Task: estimate the GGA-PBEsol result for rutile-type SiO2.
Answer: elastic stiffness constant C33 716.3 GPa and elastic stiffness constant C44 241.6 GPa
Measurements on it find a C33 of 776 GPa (stishovite (rutile structure), 298 K) and a C44 of 258 GPa (single crystal, Brillouin scattering).

Task: estimate the r²SCAN result for tetragonal Ga3As2Sb (I-4m2).
Answer: elastic stiffness constant C33 105.4 GPa, elastic stiffness constant C44 51.99 GPa, Poisson's ratio from the Hill-averaged bulk and shear moduli 0.238, empirically predicted hardness H_V 6.326 GPa, longitudinal wave velocity of the polycrystalline aggregate 4.766 km/s and polycrystalline transverse sound velocity 2.793 km/s